First-principles data

1. C4TaZr3 (P-6m2, No. 187): MACE-MPA-0 (machine-learned potential) volume per atom 14.6 Å³/atom
2. ordered Hf0.5Zr0.5S2 (P21/m, No. 11): DFT (PBEsol) volume per atom 19.5 Å³/atom
3. Ge6Si5Sn (Cm, No. 8), [010] axis strained uniaxially by +0.5%: DFT (PBEsol) volume per atom 22.5 Å³/atom
4. Ag12GdRh (Fm-3c, No. 226): PBE+U volume per atom 19.7 Å³/atom
5. Al4Cu3Ti7 (P4mm, No. 99), biaxially strained by -2% in the (001) plane: MACE-MPA-0 (machine-learned potential) volume per atom 15.2 Å³/atom
6. Al2BaO6Sn (P4/mmm, No. 123): DFT (PBEsol) volume per atom 10.8 Å³/atom
7. RuAl2 (I4/mmm), +1% biaxial strain in the (001) plane: DFT (PBEsol) volume per atom 13.9 Å³/atom
8. HfZrN2 (P-6m2): PET-MAD-S 1.6 (machine-learned potential) volume per atom 11.8 Å³/atom
9. Co2CrFe2Ni7 (P-4m2, No. 115): vdW-DF-cx volume per atom 10.6 Å³/atom
10. AgAu2Sn (Amm2, No. 38), [001] axis strained uniaxially by +4.5%: r²SCAN+D3(BJ) volume per atom 18.7 Å³/atom
11. MgZn3S4 (Pm-3m): DFT (PBE) volume per atom 17.0 Å³/atom
12. ordered Ge0.5Si0.5C (Pmm2, No. 25): rev-vdW-DF2 volume per atom 14.7 Å³/atom
13. ordered Mg0.8Zn0.2O (I4/m, No. 87), biaxially strained by +2% in the (001) plane: DFT (PBEsol) volume per atom 9.7 Å³/atom
14. Al2NP (P3m1, No. 156): PBE+D3(BJ) volume per atom 13.6 Å³/atom
15. ordered Ga0.5Al0.5Sb (P-4m2, No. 115): AM05 volume per atom 29.0 Å³/atom
16. zeta-FeZn13, biaxially strained by +1.5% in the (001) plane: DFT (PBEsol) volume per atom 13.9 Å³/atom; vs expt.: unstrained FeZn13 (C2/m): volume = 14.66 Å³/atom (293 K, diffraction)
17. wurtzite zinc selenide (P63mc, No. 186): PET-OMAD-S+D3(BJ) (machine-learned potential) volume per atom 21.7 Å³/atom; vs expt.: volume = 22.39 Å³/atom (diffraction)
18. rock salt titanium nitride (Fm-3m, No. 225), [110] axis strained uniaxially by -0.75%: PET-OMAD-S (machine-learned potential) volume per atom 9.2 Å³/atom; vs expt.: unstrained TiN (Fm-3m): volume = 9.49 Å³/atom (diffraction)
19. GeNi3PtSi3 (Pm, No. 6), [100] axis strained uniaxially by +3%: DFT (PBEsol) volume per atom 13.0 Å³/atom
20. galaxite (manganese aluminate), biaxially strained by -1.6% in the (001) plane: rigid-ion Morse (force field) volume per atom 9.7 Å³/atom
21. 2H-copper scandium oxide: optB86b-vdW+U volume per atom 12.8 Å³/atom; vs expt.: volume = 12.78 Å³/atom (11 K, diffraction)
22. CoO4Ti2 (Fd-3m, No. 227): MACE-MPA-0 (machine-learned potential) volume per atom 11.1 Å³/atom
23. Co3Fe7NiPd3 (P4mm, No. 99), biaxially strained by +2.4% in the (001) plane: MACE-MPA-0 (machine-learned potential) volume per atom 12.9 Å³/atom
24. Al2NbS8Ta (C2, No. 5), biaxially strained by -3% in the (001) plane: DFT (PBEsol) volume per atom 23.7 Å³/atom